First-principles data

compound & symmetry & case & theory & result & observed \\
\hline
Li$_{2}$InBS$_{4}$ & I$\bar{4}$, No. 82 & - & HSE06 & density 2.970 g/cm³; mean distance to the nearest neighbour 2.131 Å; lattice constant a 5.513 Å; lattice constant c 9.851 Å; mean distance from the In site to its 4 nearest neighbours 2.468 Å & - \\
AgPt & P4/nmm, No. 129 & - & r2SCAN & density 15.56 g/cm³; mean distance to the nearest neighbour 2.795 Å; lattice constant a 2.797 Å; lattice constant c 8.266 Å; mean distance from the Ag site to its 12 nearest neighbours 2.860 Å & - \\
Cs$_{2}$H$_{4}$AsP & Imm2, No. 44 & - & r2SCAN & density 3.353 g/cm³; mean distance to the nearest neighbour 1.950 Å; lattice constant a 6.193 Å; lattice constant b 10.06 Å; lattice constant c 5.974 Å; mean distance from As to its 2 nearest neighbours 1.530 Å & - \\
Sr$_{2}$IrNiO$_{6}$ & Fm$\bar{3}$m, No. 225 & - & HSE06 & density 7.154 g/cm³; mean distance to the nearest neighbour 2.091 Å; lattice constant a 7.856 Å; mean distance from Sr to its 12 nearest neighbours 2.778 Å & - \\
BaAgBi & P63/mmc & - & r2SCAN & density 7.502 g/cm³; mean distance to the nearest neighbour 3.153 Å; lattice constant a 4.982 Å; lattice constant c 9.356 Å; mean distance from the Ba site to its 9 nearest neighbours 3.707 Å & a = 4.953, c = 9.146 Å \\
NaSbOCl4 & C2/m & - & rVV10 & density 3.149 g/cm³; mean distance to the nearest neighbour 2.380 Å; lattice constant a 12.42 Å; lattice constant b 3.910 Å; lattice constant c 6.938 Å; β of the conventional cell 108.8 ° & - \\
Rh2CuGa & Fm-3m & - & r2SCAN & density 10.73 g/cm³; mean distance to the nearest neighbour 2.573 Å; lattice constant a 5.942 Å; mean distance from the Ga site to its 8 nearest neighbours 2.573 Å & - \\
MgLa2SiO6 & R-3 & - & r2SCAN & density 6.399 g/cm³; mean distance to the nearest neighbour 1.961 Å; lattice constant a 5.399 Å; lattice constant c 13.14 Å; mean distance from the Si site to its 6 nearest neighbours 1.796 Å & - \\
LiCuS & P6$_{3}$/mmc, No. 194 & - & r2SCAN & density 3.875 g/cm³; mean distance to the nearest neighbour 2.418 Å; lattice constant a 3.852 Å; lattice constant c 6.841 Å; mean distance from the Li site to its 12 nearest neighbours 2.805 Å & - \\
Ti$_{3}$C$_{2}$P & P6$_{3}$/mmc, No. 194 & - & r2SCAN & density 4.678 g/cm³; mean distance to the nearest neighbour 2.207 Å; lattice constant a 3.153 Å; lattice constant c 16.38 Å; mean distance from the Ti site to its first shell of neighbours 2.173 Å & - \\
ZrW$_{2}$O$_{8}$ & P$\bar{3}$m1, No. 164 & - & HSE06+D3 & density 5.261 g/cm³; mean distance to the nearest neighbour 1.792 Å; mean distance from W to its 4 nearest neighbours 1.775 Å & ZrW2O8 (cubic, ordered, P213): density 5.0345 g/cm³ (0.3 K) \\
CdAlBiS & R3m, No. 160 & - & r2SCAN & density 5.513 g/cm³; mean distance to the nearest neighbour 2.483 Å; lattice constant a 4.360 Å; lattice constant c 20.89 Å; mean distance from the Bi site to its 4 nearest neighbours 2.733 Å & - \\
TiPt$_{2}$ & I4/mmm, No. 139 & - & r2SCAN & density 15.57 g/cm³; mean distance to the nearest neighbour 2.684 Å; lattice constant a 3.279 Å; lattice constant c 8.690 Å; mean distance from the Ti site to its 10 nearest neighbours 2.746 Å & - \\
Cu4Fe2SiGeS8 & Pm & - & HSE06 & density 4.005 g/cm³; mean distance to the nearest neighbour 2.238 Å; lattice constant a 6.182 Å; lattice constant b 7.503 Å; lattice constant c 6.464 Å; β of the conventional cell 90.12 ° & - \\
MgY$_{2}$N & P6$_{3}$/mmc, No. 194 & - & r2SCAN & density 4.048 g/cm³; mean distance to the nearest neighbour 2.687 Å; lattice constant a 3.494 Å; lattice constant c 16.77 Å; mean distance from the Y site to its 3 nearest neighbours 2.418 Å & - \\
La2Y4SnSiC2 & I4/mmm & - & r2SCAN & density 5.434 g/cm³; mean distance to the nearest neighbour 2.672 Å; lattice constant a 6.912 Å; lattice constant c 10.29 Å; mean distance from Y to its 2 nearest neighbours 2.444 Å; mean distance from La to its 2 nearest neighbours 2.572 Å & - \\
Zn$_{2}$Sn$_{2}$Bi$_{3}$As & C2, No. 5 & - & PBEsol & density 7.040 g/cm³; mean distance to the nearest neighbour 2.595 Å; lattice constant a 14.10 Å; lattice constant b 6.337 Å; lattice constant c 6.273 Å; β of the conventional cell 115.8 ° & - \\
TlO$_{3}$Cl & R3m, No. 160 & - & r2SCAN & density 5.659 g/cm³; mean distance to the nearest neighbour 1.793 Å; lattice constant a 6.036 Å; mean distance from the Tl site to its 19 nearest neighbours 3.384 Å & density 5.5 g/cm³ (trigonal), a = 6.092, c = 8.093 Å (R3m) \\
luzonite-type In$_{0.75}$Ga$_{0.25}$As & P$\bar{4}$3m, No. 215 & - & r2SCAN & density 5.492 g/cm³; mean distance to the nearest neighbour 2.544 Å; lattice constant a 5.998 Å; mean distance from the As site to its 4 nearest neighbours 2.599 Å & - \\
Ru$_{4}$CuPtAl$_{6}$ & C2/m, No. 12 & - & r2SCAN & density 8.588 g/cm³; mean distance to the nearest neighbour 2.551 Å; lattice constant a 8.316 Å; lattice constant b 6.108 Å; lattice constant c 6.613 Å; β of the conventional cell 108.3 ° & - \\
CsAcSeTe & R3m, No. 160 & - & r2SCAN & density 5.510 g/cm³; mean distance to the nearest neighbour 3.357 Å; lattice constant a 4.759 Å; lattice constant c 26.11 Å; mean distance from the Cs site to its 6 nearest neighbours 3.793 Å & - \\
Zr4CuSnC2 & P-6m2 & - & r2SCAN & density 6.968 g/cm³; mean distance to the nearest neighbour 2.471 Å; lattice constant a 3.351 Å; lattice constant c 14.00 Å; mean distance from the Cu site to its 6 nearest neighbours 2.798 Å & - \\
AgGa$_{3}$As$_{2}$Te$_{2}$ & P$\bar{4}$m2, No. 115 & - & HSE06 & density 5.614 g/cm³; mean distance to the nearest neighbour 2.559 Å; lattice constant a 4.145 Å; lattice constant c 12.43 Å; mean distance from the Te site to its 4 nearest neighbours 2.700 Å & - \\
Ag3VTe4 & P-43m & +1% biaxial strain in the (110) plane & HSE06 & density 5.304 g/cm³; mean distance to the nearest neighbour 2.638 Å; shortest distance from Ag to its first shell of neighbours 2.746 Å; longest distance from Ag to its first shell of neighbours 2.755 Å; strain normal to the (110) plane -0.890 % & - \\
CaSrGe & F$\bar{4}$3m, No. 216 & - & r2SCAN & density 3.252 g/cm³; mean distance to the nearest neighbour 3.215 Å; lattice constant a 7.424 Å; mean distance from the Sr site to its 4 nearest neighbours 3.215 Å & - \\
γ-TiAl & P4/mmm & - & r2SCAN & density 3.871 g/cm³; mean distance to the nearest neighbour 2.810 Å; lattice constant a 2.810 Å; lattice constant c 4.066 Å; mean distance from the Ti site to its 12 nearest neighbours 2.832 Å & TiAl (tetragonal P4/mmm): a = 2.826, c = 4.074 Å (phase in multiphase Dy-doped Ti-Al alloy, XRD Rietveld refinement); TiAl (γ, P4/mmm): density 3.7 g/cm³ \\
Al4Sb3As & P21 & - & r2SCAN & density 4.468 g/cm³; mean distance to the nearest neighbour 2.563 Å; lattice constant a 7.413 Å; lattice constant b 7.413 Å; lattice constant c 7.414 Å; β of the conventional cell 90.05 ° & - \\
InTaO$_{4}$ & I4$_{1}$/a, No. 88 & - & r2SCAN & density 8.696 g/cm³; mean distance to the nearest neighbour 1.940 Å; lattice constant a 5.052 Å; lattice constant c 10.77 Å; mean distance from the In site to its 8 nearest neighbours 2.283 Å & - \\
TaIr & Cmcm & - & r2SCAN & density 18.89 g/cm³; mean distance to the nearest neighbour 2.616 Å; lattice constant a 2.959 Å; lattice constant b 10.10 Å; lattice constant c 4.392 Å; shortest distance from Ir to another atom 2.616 Å & - \\
Sr2AgSb & R-3m & - & r2SCAN & density 5.368 g/cm³; mean distance to the nearest neighbour 3.438 Å; lattice constant a 5.615 Å; lattice constant c 13.76 Å; mean distance from the Sb site to its 6 nearest neighbours 3.438 Å & - \\
Mg$_{4}$Cu$_{2}$SnGe & P$\bar{6}$m2, No. 187 & - & r2SCAN & density 4.636 g/cm³; mean distance to the nearest neighbour 2.714 Å; lattice constant a 4.420 Å; lattice constant c 8.800 Å; mean distance from the Cu site to its first shell of neighbours 2.760 Å & - \\
LiO$_{8}$ & F222, No. 22 & - & PBEsol & density 2.445 g/cm³; mean distance to the nearest neighbour 1.325 Å; lattice constant a 6.073 Å; lattice constant b 7.569 Å; lattice constant c 7.974 Å; mean distance from the Li site to its 8 nearest neighbours 2.233 Å & - \\